Computed values

compound; space group; case; functional; remark; result; observed
L12 NbCo3; Pm-3m; -; PBE; -; "second-order elastic constant C44 168.4 GPa; polycrystalline Poisson's ratio ν (Hill average) 0.265; polycrystalline longitudinal sound velocity 6.725 km s⁻¹; speed of sound (shear waves, polycrystal) 3.801 km s⁻¹; elastic Debye temperature θD 550.0 K"; -
ZnGeN2; R3m; -; HSE06; -; calculated energy gap 0.44 eV; ZnGeN2 (orthorhombic, Pna21): band gap = 3.3 eV (direct)
CrWB2; Amm2; +2.4% biaxial strain in the (100) plane; PBEsol; -; calculated energy gap 0.00 eV; -
BaFe2PAs; I4mm; -; PBEsol; -; enthalpy of formation -0.75 eV/atom; -
Mn; Fm-3m; -; r2SCAN+rVV10; doubtful; "mean density of states in a window of roughly ±0.2 eV centred on EF 1.319 states/eV per atom; average band velocity magnitude at EF 4.286 10⁵ m/s; Hill shear modulus 138.8 GPa; E_Hill 363.1 GPa; second-order elastic constant C11 428.4 GPa; second-order elastic constant C12 257.7 GPa"; "Mn (α, I-43m): shear modulus = 79.5 GPa; Mn (α, complex cubic, I-43m): Young's modulus = 200 GPa"
InAl3O6; Cm; -; SevenNet-l3i5+D3(BJ) (machine-learned potential); without LO-TO splitting; ω_max(Γ) 797 cm-1; -
GeSi3O8; Pmmm; -; HSE06; -; calculated minimum direct band gap 6.012 eV; -
Ba2TiNbS6; P-3m1; -0.8% uniaxial strain along [1-100]; PBEsol; -; calculated energy gap 0.00 eV; -
wurtzite ZnS; P63mc; +3.6% shear strain between [11-20] and [1-100]; PET-OMat-S (machine-learned potential); -; "strain energy per atom 2.769 meV per atom; shear stress σs 1.208 GPa"; -
ordered AlP0.75Sb0.25; Cm; -; GFN1-xTB (tight binding); without LO-TO splitting; ω_max(Γ) 421 cm-1; -
GaAgO2; P63/mmc; on the lattice of ScAgO2; r2SCAN; -; εs 13.8; -
CdTe; -; -; GW (G₀W₀@PBE); -; calculated minimum direct band gap 1.518 eV; band gap = 1.5 eV (sphalerite, at Γ)
InGa5N6; R3; -0.8% biaxial strain in the (11-20) plane; PET-OMat-S (machine-learned potential); -; V/N 12.3 Å³ per atom; -
Zn2SnGeO6; R3; +3% biaxial strain in the (10-10) plane; PBE; -; "c lattice constant 14.16 angstrom; mass per unit volume 6.207 g/cm^3; mean NN distance 1.980 angstrom; shortest O nearest-neighbour distance 1.921 angstrom; longest O bond length in the first coordination shell 2.363 angstrom; out-of-plane strain ε⊥ for the (10-10) orientation -2.173 %"; -
Ca2TiSiO6; Fm-3m; +1.5% biaxial strain in the (001) plane; rigid-ion Morse (force field); -; "strain energy per atom 3.511 meV per atom; direction-averaged in-plane stress σip (positive for tension) 3.489 GPa"; -
AlIn2GaAs4; P-42m; +1.6% uniaxial strain along [001], other dimensions held; HSE06@PBE; -; calculated energy gap 0.84 eV; -
AuCu2Ti; F-43m; -; rVV10; -; enthalpy of formation -0.14 eV/atom; -
VCl2; C2/m; +1.5% shear strain between [010] and [001]; LDA; -; magnetization M 0.00 Bohr magnetons per atom; -
Li2TaAsO6; R3; -1.2% biaxial strain in the (0001) plane; HSE06@PBE; -; calculated minimum direct band gap 4.877 eV; -
MnS; P63/mmc; at 9 GPa; PBE; -; V/N 13.1 Å³ per atom; MnS (F-43m) at ambient pressure: volume = 21.95 Å³/atom (diffraction)
PtCu; C2; -; PBEsol; -; "mass per unit volume 16.05 g/cm^3; mean NN distance 2.634 angstrom; lattice constant a 4.594 angstrom; b lattice parameter 8.034 angstrom; c lattice constant 4.592 angstrom; conventional-cell β 108.7 degrees"; PtCu (hongshiite, R-3m): density = 15.63 g/cm³
β-Sn; I41/amd; +2% biaxial strain in the (001) plane; PET-MAD-S 1.6 (machine-learned potential); -; lowest zone-center optical phonon frequency (negative if imaginary) 34.68 cm-1; -
ScAg2; I4/mmm; -; PBEsol; -; "ab-plane ρ × λ 15.63 10⁻¹⁶ Ω m²; bulk resistivity × MFP, c direction 16.55 10⁻¹⁶ Ω m²"; -
Pb2CoZnS4; P4/mmm; -; PBEsol; -; "lattice constant a 4.432 angstrom; c lattice constant 9.809 angstrom; mass per unit volume 5.747 g/cm^3; mean NN distance 2.363 angstrom"; -
KBiHf2O6; Amm2; at 10 GPa; r2SCAN; -; electron band mass 1.06 m₀; -
CaIn2; P63/mmc; -1.2% biaxial strain in the (0001) plane; LDA; -; "mean density of states in a window of roughly ±0.2 eV centred on EF 0.164 states/eV per atom; strain energy per atom 3.149 meV per atom; direction-averaged in-plane stress σip (positive for tension) -1.773 GPa"; -
TiVFe2; P4/mmm; +2% biaxial strain in the (001) plane; PBEsol; -; magnetization M 0.17 Bohr magnetons per atom; -
Al3PAs2; Imm2; -; TPSS; -; hole effective mass (harmonic mean over directions) 0.330 m₀; -
CoCu; P-6m2; -1% uniaxial strain along [11-20]; PBEsol; -; magnetization M 0.77 Bohr magnetons per atom; -
PdSeS; P21/c; -1% uniaxial strain along [001]; rVV10; -; "longest S bond length in the first coordination shell 2.421 angstrom; mean strain normal to the load axis 0.194 %"; -
MgSn5O6; P4mm; -1.2% biaxial strain in the (001) plane; PBE+D3(BJ); doubtful: the gap is so narrow that the bands may be inverted; hole effective mass (harmonic mean over directions) 1.188 m₀; -
AlB7N8; P-6m2; -; HSE06@PBE; -; calculated energy gap 5.12 eV; -